Mg2Zn3O5 (Imm2), -1.5% biaxial strain in the (001) plane by LDA => E_strain 1.446 meV/atom, mean in-plane stress σ∥ (positive = tensile) -1.365 GPa
MnZnS2 (P-6m2, #187) by PBEsol => formation enthalpy -0.48 eV per atom
ordered Rb0.4K0.6Cl (C2/m, #12), +2.4% isotropic strain within the (010) plane by PBEsol => unit-cell parameter a 16.48 Å, length of lattice vector b 5.244 Å, c-axis length 6.744 Å, density 2.757 g/cm^3, mean nearest-neighbor separation 3.248 Å, d_min(Rb–first shell) 3.302 Å
aluminum arsenide, at the lattice parameters of AlP by HSE06@PBE => computed band-gap energy 1.91 eV; vs lab value: unstrained AlAs (cubic, F-43m): band gap = 2.16 eV (indirect)
ZrMo2O8 (C2/c), +1.5% biaxial strain in the (010) plane by PBE => unit-cell parameter a 11.61 Å, length of lattice vector b 7.941 Å, c-axis length 7.670 Å, density 4.574 g/cm^3, mean nearest-neighbor separation 1.839 Å, d_min(O–first shell) 1.683 Å; vs lab value: ZrMo2O8 (C2/c): a = 11.424, b = 7.93, c = 7.461 Å (single crystal, 293 K, single-crystal X-ray diffraction, on the paper's own axes); unstrained ZrMo2O8 (monoclinic, C2/c): density = 4.771 g/cm³ (powder, X-ray density, X-ray diffraction)
MnCoPd3Fe3 (Pmm2, #25) by PBE => N(E) within ~0.2 eV of EF 0.900 states/eV per atom, spin polarization around the Fermi energy -66.54 %, largest local magnetic moment (spin contribution) 3.653 Bohr magnetons
Bi2SeTe2, atomically thin sheet by WC => min. optical phonon freq. at Γ (imag. as negative) 40.24 cm-1
ZrSi5N8 (Pm, #6), -2.4% isotropic strain within the (100) plane by GFN1-xTB (tight binding) => E_strain 10.59 meV/atom, mean in-plane stress σ∥ (positive = tensile) -5.997 GPa
YScAlInN4 (Cm), +2.4% uniaxial strain along [001] by PBE => computed band-gap energy 1.48 eV
Pb2HfNbO6 (P4/mmm) by PBE => N(E) within ~0.2 eV of EF 0.385 states/eV per atom
ordered Cd0.25Hg0.25Zn0.5S (P3m1, #156), (0001) in-plane biaxial strain of +3%, no out-of-plane cell relaxation by GLLB-SC => computed minimum direct band gap 1.585 eV
RbBiSe2 (R-3m, #166) by PBE (remark: doubtful) => hole effective mass mh* harmonically averaged over directions 1.192 m_0
ordered Sn0.25Ge0.25Si0.5O2 (I-4m2, #119) by PBE => computed band-gap energy 1.63 eV
Ba2MgIrO6 (Fm-3m, #225), pressure: 10 GPa by PBE (remark: not the ground state; doubtful: the run may have ended in a false, metastable or unconverged electronic or spin state) => total magnetic moment per atom 0.00 μB/atom
IrPtAl2 (P4/mmm, #123) by PBEsol (remark: doubtful: the cell is unstable against strain in DFT) => C11 207.3 GPa, C12 280.4 GPa, C13 168.6 GPa, C33 370.4 GPa, C44 107.6 GPa
platinum dialuminide (Fm-3m, #225), at the lattice parameters of PtIn2 by MACE-MPA-0 (machine-learned potential) => G_VRH 29.99 GPa, polycrystalline Young's modulus (Hill) 66.35 GPa, C11 65.47 GPa, C12 9.40 GPa, C44 31.36 GPa
AlBNSb (Cm) by optB88-vdW => cell volume per atom 16.1 Å³/atom
WSiAs (P4/nmm) by LDA => N(E) within ~0.2 eV of EF 0.509 states/eV per atom
Si2CGe (P-6m2, #187), pressure: 4 GPa by HSE06 => computed band-gap energy 0.00 eV
GeSi13 (R3m, #160) by MACE-MPA-0 (machine-learned potential) => min. optical phonon freq. at Γ (imag. as negative) 54.62 cm-1
ordered Ge0.5Sn0.5O2 (Pmn21, #31) by PBEsol => computed minimum direct band gap 0.973 eV
CsFeS2 (Immm, #71) by PBE => largest local magnetic moment (spin contribution) 2.785 Bohr magnetons
CsSrBr3 (Pnma), +3% biaxial strain in the (001) plane by PBE0@PBE => computed minimum direct band gap 6.264 eV
CuPt-ordered In0.5Ga0.5P (R3m, #160) by PBEsol => hole effective mass mh* harmonically averaged over directions 0.126 m_0